DFT results

tetragonal KNaNiF<sub>4</sub> [I4mm]
functional: SevenNet-0 (machine-learned potential)
volume: 15 Å³/atom

rhombohedral Mg<sub>2</sub>GeSiO<sub>6</sub> [R3], ordering with R3 symmetry, 75% of pairs unlike
functional: DFT-PBE
volume: 9 Å³/atom

trigonal CrNiSe<sub>2</sub> [P-3m1], pressure: 2.5 GPa
functional: DFT-PBEsol
volume: 15 Å³/atom

SnSi2Ge3 [Cc], -0.75% biaxial strain in the (001) plane
functional: DFT-PBE
volume: 24 Å³/atom

hexagonal Li<sub>8</sub>CoO<sub>6</sub> [P6<sub>3</sub>cm], +2% strain applied along the [0001] axis
functional: CHGNet 0.3.0 (machine-learned potential)
volume: 10 Å³/atom

Ti2MoWCN [Imm2], ε_biax = +1% in the (001) plane
functional: optB88-vdW
volume: 13 Å³/atom

rock-salt SnSe [Fm-3m], -2.4% biaxial strain in the (110) plane
functional: PET-OMat-S (machine-learned potential)
volume: 27 Å³/atom
measured: unstrained SnSe (Fm-3m): volume = 27.27 Å³/atom (diffraction)

Hf4SO7 [P1], -2% uniaxial strain along [010]
functional: SevenNet-l3i5 (machine-learned potential)
volume: 12 Å³/atom

trigonal NbMo<sub>2</sub> [P-3m1]
functional: PET-OMAD-S (machine-learned potential)
volume: 16 Å³/atom

SnZnO2 [P4mm], at 3 GPa
functional: PBE+D3(BJ)
volume: 15 Å³/atom

antiperovskite Fe<sub>3</sub>RhN, +1% isotropic strain within the (001) plane
functional: MACE-MPA-0 (machine-learned potential)
volume: 12 Å³/atom

hexagonal LuPtSn [P-62m]
functional: DFT (r2SCAN)
volume: 21 Å³/atom

orthorhombic GeHf<sub>2</sub>O<sub>6</sub> [C222], pressure: 1 GPa
functional: SevenNet-0 (machine-learned potential)
volume: 22 Å³/atom

In2BP3 [P3m1]
functional: DFT (r2SCAN)
volume: 21 Å³/atom

B2 caesium bromide
functional: DFT-PBEsol
volume: 38 Å³/atom

NaLiNb2O6 [R3]
functional: SevenNet-l3i5 (machine-learned potential)
volume: 12 Å³/atom

tetragonal MnCoNi<sub>6</sub> [P4/mmm], -1.5% strain applied along the [001] axis
functional: DFT-PBE
volume: 11 Å³/atom

monoclinic TaNbO<sub>5</sub> [Pm]
functional: vdW-DF-C09
volume: 14 Å³/atom

antiperovskite Ca3SnO [Pm-3m]
functional: r²SCAN+rVV10
volume: 22 Å³/atom
measured: volume = 22.59 Å³/atom (diffraction)

FeSi-type ruthenium monosilicide
functional: DFT-PBE
volume: 13 Å³/atom

hexagonal LiZnC<sub>12</sub> [P6/mmm]
functional: PET-MAD-S 1.6 (machine-learned potential)
volume: 12 Å³/atom

tetragonal Bi<sub>2</sub>Pd
functional: r²SCAN+rVV10
volume: 25 Å³/atom
measured: volume = 24.46 Å³/atom (diffraction)

tetragonal SrAl<sub>2</sub>PbO<sub>6</sub> [P4/mmm]
functional: DFT-PBEsol
volume: 11 Å³/atom

tetragonal SiGe [I-4m2]
functional: PET-OMAD-S (machine-learned potential)
volume: 17 Å³/atom

rhombohedral Mn<sub>4</sub>SiGe<sub>3</sub> [R3], +1.5% isotropic strain within the (11-20) plane
functional: PET-OMat-S (machine-learned potential)
volume: 13 Å³/atom

monoclinic SnSiO<sub>4</sub> [C2/m], +1% isotropic strain within the (100) plane
functional: DFT-PBEsol
volume: 19 Å³/atom

tetragonal InAlP<sub>2</sub> [P-4m2]
functional: PW91
volume: 23 Å³/atom

rhombohedral ScBi<sub>2</sub>AlO<sub>6</sub> [R3], +1% isotropic strain within the (0001) plane
functional: DFT-PBE
volume: 13 Å³/atom

HfZr2Al2N5 [R-3m]
functional: DFT-PBEsol
volume: 10 Å³/atom

tetragonal lead(II) titanate [P4mm], +2% isotropic strain within the (001) plane
functional: DFT-PBEsol
volume: 13 Å³/atom
measured: unstrained PbTiO3 (P4mm): volume = 12.63 Å³/atom (diffraction)

monoclinic Li<sub>2</sub>Nb<sub>4</sub>O<sub>11</sub> [C2/m]
functional: r²SCAN+D3(BJ)
volume: 13 Å³/atom

CdHg4S5 [P3m1]
functional: Stillinger-Weber (force field)
volume: 25 Å³/atom